First-principles data

compound & symmetry & case & functional & result & measured \\
\hline
Li$_{2}$GeTeO$_{6}$ & R3, No. 146 & under biaxial strain of -1% in the (11-20) plane & HSE06@PBE & calculated minimum direct energy gap 3.386 eV & unstrained Li2GeTeO6 (R3): band gap = 4.65 eV (powder, diffuse reflectance) \\
Ga$_{5}$AlP$_{6}$ & P3m1, No. 156 & under biaxial strain of +1% in the (0001) plane & PET-OMat-S (machine-learned potential) & strain energy 2.538 meV per atom; average in-plane normal stress (+ tensile, − compressive) 1.873 GPa & - \\
Ca$_{2}$ZnO$_{2}$Cl$_{2}$ & I4/mmm, No. 139 & under an applied pressure of 5 GPa & PBEsol+D3 & hole conductivity effective mass (directional harmonic mean) 0.683 m_0 & - \\
MgNiZn & Imma & -0.75% uniaxial strain along [100] & PBE & electronic DOS in a window of about ±0.2 eV centered on the Fermi energy 0.435 states/eV per atom & - \\
Cu$_{2}$AlGaS$_{4}$ & P-3m1, No. 164 & - & PBE & crystal density 3.764 g cm⁻³; nearest-neighbor distance averaged over all atoms 2.222 Å; a 3.609 Å; cell length c 13.77 Å; average nearest-neighbor distance at the 4-coordinate S site 2.377 Å & - \\
Mo & Im-3m & - & optB88-vdW & B$_{0}$ 263 GPa & bulk modulus = 267 GPa (isothermal, pressure derivative fixed from ultrasonics, diamond anvil cell XRD) \\
tetragonal zircon BiVO$_{4}$ & I4$_{1}$/amd, No. 141 & +1.2% [110] uniaxial strain & SevenNet-0 (machine-learned potential) & strain energy 0.244 meV per atom; uniaxial normal stress (compression negative) 0.458 GPa & - \\
Sc$_{2}$Ti$_{2}$O$_{7}$ & C2/m, No. 12 & (010)-plane biaxial strain: +1.5%, cell clamped out of plane & PBEsol & calculated energy band gap 3.66 eV & - \\
SnS & - & sheet & LDA & hole conductivity effective mass (directional harmonic mean) 0.157 m_0 & - \\
Cd3ZnTe2Se2 & Cmm2 & -0.5% biaxial strain in the (010) plane & Stillinger-Weber (force field) & cell volume per atom 29.2 Å^3/atom & - \\
ordered Sn$_{0.5}$Si$_{0.5}$P & P3m1, No. 156 & - & PBE & hole conductivity effective mass (directional harmonic mean) 0.409 m_0; second-order elastic constant C$_{11}$ 99.17 GPa; second-order elastic constant C$_{12}$ 24.60 GPa; second-order elastic constant C$_{13}$ 0.67 GPa; second-order elastic constant C$_{33}$ 4.52 GPa & - \\
Zn3GeO4 & R3m & - & rev-vdW-DF2 & ΔH$_{f}$ -1.39 eV/atom & - \\